PBEsol predicts that YPt5As [P4/mmm] (remark: without LO-TO splitting) has a highest Γ-point phonon frequency of 242 cm^-1.
r²SCAN+D3(BJ) predicts that Ba2Sr4ZrO8 [I4/mmm] has an atomic volume of 18.5 Å^3/atom.
Stillinger-Weber (force field) gives CdHg₃SeTe₃ [Pmm2, #25] a B_0 of 44 GPa.
HSE06 predicts that InSnRbBr₆ [P312, #149] has an enthalpy of formation of -1.18 eV per atom.
PBEsol predicts that CdPb₂SSe₂ [I4mm, #107] has a calculated E_g of 0.00 eV.
PET-OMat-S (machine-learned potential) gives Al₂In₆N₅As₃ [Cm, #8] an enthalpy of formation of -0.12 eV per atom.
HSE12s predicts that Ca4SeTe3 [Cmmm] (-3% uniaxial strain along [010]) has a calculated E_g of 2.26 eV.
r²SCAN predicts that Cu₇Ru [P4/mmm, #123] has a phonon-limited basal-plane resistivity at 300 K of 20.37 μΩ-cm, a phonon-induced electrical resistivity in the c direction at 300 K of 23.40 μΩ-cm, an electron-phonon coupling constant λ of 0.284 and an average distance an electron travels between collisions at 300 K of 6.425 nm.
GFN1-xTB (tight binding) predicts that wurtzite GaAs [P6₃mc, #186] (biaxial ε_∥ = -1.5%, (112̄0) plane) has an elastic strain energy of 3.713 meV/atom and an average in-plane stress (σ_xx + σ_yy)/2 (tensile > 0) of -1.664 GPa.
HSE06 gives ScLaP₂ [R3̄m, #166] a calculated E_g of 0.00 eV.
r²SCAN gives gamma-TiAl [P4/mmm] (remark: without LO-TO splitting) a highest Γ-point phonon frequency of 314 cm^-1.
SevenNet-l3i5 (machine-learned potential) gives NiMoTi [Fmmm, #69] (remark: doubtful: it relaxed to a cell whose proportions differ from the given one's by over 8%) an enthalpy of formation of -0.29 eV per atom.
vdW-DF gives Rb₃CsTe₂ [P4̄m2, #115] a calculated E_g of 1.69 eV.
vdW-DF-C09 gives Lu₃N₂ [R3̄m, #166] a N(E) within ~0.2 eV of E_F of 0.545 states/eV per atom.
r²SCAN gives NiCu2 [C2/m] a N(E) within ~0.2 eV of E_F of 0.690 states/eV per atom.
When unstrained Ga2Se3 (Cc) is measured, the volume is 24.56 Å³/atom (diffraction). PBEsol gives Ga₂Se₃ [I4₁md, #109] (biaxial ε_∥ = +2.4%, (001) plane) an atomic volume of 28.6 Å^3/atom.
In experiments on ScCuO2 (R-3m), the volume is 12.75 Å³/atom (diffraction). PET-OMat-S (machine-learned potential) gives rhombohedral ScCuO₂ an atomic volume of 13.4 Å^3/atom.
PBEsol predicts that Zn₆CdS₇ [R3m, #160] has a B_0 of 75 GPa.
G0W0+BSE gives CaSrNBr [P6₃mc, #186] (at the lattice parameters of SrCaNI) a lowest direct exciton binding energy of 0.437 eV.
rVV10 gives Pd₃TeS₅ [Cm, #8] an atomic volume of 20.0 Å^3/atom.
LDA gives MgGeS₂ [R3̄m, #166] (remark: doubtful) an electron effective mass m* of 0.29 m_0.
DD-RSH-CAM predicts that TiZrHfMg₃N₆ [C2, #5] has a calculated E_g of 2.09 eV.
HSE06 gives cubic TaCsO₃ a density of 8.727 g/cm^3, a mean distance to the closest neighbouring atom of 2.219 Å, a unit-cell edge length a of 4.099 Å and a mean bond length between the Cs site and its 12 nearest neighbours of 2.898 Å.
HSE06 gives Zr₂NaKO₆ [Cm, #8] an ω_max(Γ) of the simulation cell of 1008 cm^-1.
r²SCAN gives AgK₂Cs₃Sb₂ [R3̄m, #166] (remark: without LO-TO splitting) a highest Γ-point phonon frequency of 178 cm^-1.
HSE06+D3 predicts that BSeCl [Amm2] (-1% uniaxial strain along [010]) (remark: without LO-TO splitting) has a highest Γ-point phonon frequency of 1013 cm^-1.
HSE06 gives SnZnSb₂ [I4̄2d, #122] an enthalpy of formation of -0.12 eV per atom.
As measured, unstrained CdS (P63mc) has a static permittivity of 9.12. PBEsol gives greenockite (CdS) (+2% uniaxial strain parallel to [0001]) (remark: doubtful) a low-frequency dielectric constant of 9.7.
HSE06 predicts that Li3Tl [Fm-3m] (+0.5% biaxial strain in the (111) plane) (remark: without LO-TO splitting) has a highest Γ-point phonon frequency of 344 cm^-1.
When unstrained CdO (Fm-3m) is measured, the volume is 12.94 Å³/atom (diffraction). r²SCAN gives CdO [I4/m, #87] (+1.2% uniaxial strain parallel to [100]) an atomic volume of 19.3 Å^3/atom.
PBEsol gives Mg2AuAl3 [R-3m] a lowest ω_opt(Γ) (< 0 if imaginary) of 64.71 cm^-1.
PBEsol predicts that ThLaN₂I [P2₁/m, #11] (P = 2 GPa) has an atomic volume of 24.0 Å^3/atom.